* Si3CSn2 [Imm2], (100) surface, 11.2 Å film: PBEsol work function Φ 4.64 eV
* ordered Y3In0.5Al0.5N4 [No. 12], C substituting for N (CN) (site 3 of 4), 6.25% C: PBEsol net spin magnetisation per cell 1 μB, largest atomic spin magnetic moment 0.336 μB
* Al5Ti2 [No. 166], neutral vacant Al site (VAl) (site 3 of 3), 28-atom cell: PBEsol electronic DOS in a window of about ±0.4 eV centered on the Fermi energy 0.681 states/eV per atom
* ordered CdS0.6Se0.2Te0.2 [No. 160]: HSE06 calculated direct gap Eg,dir 0.701 eV
* ordered MgZnSn0.5Si0.5O4 [No. 44]: PBEsol total (electronic + ionic) dielectric constant 13.0
* SiS2 [Pa-3], (001) surface, 11.4 Å film: PBEsol (remark: doubtful: the cells may differ in a second way, such as a distortion that only some of them made, so their differences needn't come from the stated change) electron affinity 3.58 eV
* Sn2MoS6 [No. 12], nanosheet, 2 layers: rev-vdW-DF2 electronic DOS in a window of about ±0.2 eV centered on the Fermi energy 0.259 states/eV per atom, largest atomic spin magnetic moment 0.000 μB
* HfO2, (001) slab, about 8 Å thick, with V for the outermost Hf: PBEsol net spin moment 0.13 μ_B/atom
* CdAl2S2O2 [Imma]: MACE-MPA-0 (machine-learned potential) (remark: doubtful: the cell and its end members may not have kept one structure) mixing energy relative to CdAl2O4 and CdAl2S4 in the Fd-3m structure 157.5 meV per atom
* W2SeTe3 [C2/m]: rev-vdW-DF2 atomic volume 24.4 A^3/atom
* PtAu2Cu9 [P-3m1], (0001) surface, 19.2 Å film: PBEsol (remark: doubtful) electronic DOS in a window of about ±0.2 eV centered on the Fermi energy 0.349 states/eV per atom
* wurtzite GaAs, (10-10) face, 13.8 Å film: Tersoff (force field) γ_surf 0.80 J/m^2 [experiment: GaAs (zinc-blende, F-43m): surface energy 0.86 J/m² ((110) face)]
* rhombohedral BiFeO3 [R3c]: HSE06 calculated widest gap in the density of states around EF 3.543 eV, calculated energy gap between occupied and unoccupied states 3.543 eV, largest atomic spin magnetic moment 3.929 μB [experiment: ordered moment 4.11 μB (rhombohedrally distorted perovskite, single crystal, for Fe)]
* NiPdGe2 [No. 31], (100) face, 7.0 Å film: PET-OMat-S (machine-learned potential) γ_surf 1.10 J/m^2
* CoFeSi4 [No. 166]: SevenNet-l3i5 (machine-learned potential) (remark: without LO-TO splitting) top zone-centre optical mode 357 cm⁻¹
* Sn2Ni2Pd4Ge [No. 6]: optB88-vdW ΔEf -0.30 eV/atom
* Ti5ZrN6 [No. 12], neutral vacant Ti site (VTi) (site 2 of 3), 36-atom cell, from the pure elements: MACE-MPA-0 (machine-learned potential) defect formation enthalpy ΔHf 3.77 eV
* VZr3N4 [No. 123], Pb substituting for vanadium (Pb(V)), 1 in 4: LDA electronic DOS in a window of about ±0.4 eV centered on the Fermi energy 0.365 states/eV per atom, spin polarization near the Fermi level 8.57 %, largest atomic spin magnetic moment 1.637 μB
* Bi2YSbS6 [No. 8]: PBE+rVV10L electron effective mass m* 0.32 m0
* ordered In0.5Ga0.25Al0.25As [No. 8]: PET-OMAD-S (machine-learned potential) atomic volume 25.4 A^3/atom
* ordered Mg0.75Cd0.25O [No. 221]: MACE-MPA-0 (machine-learned potential) mixing energy relative to MgO and CdO in the Fm-3m structure 124.2 meV per atom
* B2 CoTi [No. 221]: PBE (remark: doubtful) unit-cell parameter a 2.971 Å, mass per unit volume 6.766 g/cm³, mean nearest-neighbor separation 2.573 Å, Ti–neighbour distance averaged over the 8 closest atoms 2.573 Å [experiment: a = 2.992 Å (X-ray diffraction)]
* ordered Ge0.125Si0.875 [No. 160], neutral H interstitial (H(i)), under +1% of biaxial strain in the (0001) plane ({111} on the underlying cubic axes), 32-atom cell, from the pure elements: SevenNet-0 (machine-learned potential) defect formation enthalpy ΔHf 0.77 eV
* ordered Al0.75Ga0.25As0.75Sb0.25 [No. 6]: PET-MAD-S 1.6 (machine-learned potential) G_VRH 36.69 GPa, E_VRH 92.05 GPa, max. Γ phonon freq. (computed cell) 365.2 cm⁻¹, mixing energy relative to Al4As3Sb and Ga4As3Sb in the Pmm2 structure 1.524 meV per atom, Hill-averaged Poisson ratio 0.255, empirically estimated Vickers hardness 5.540 GPa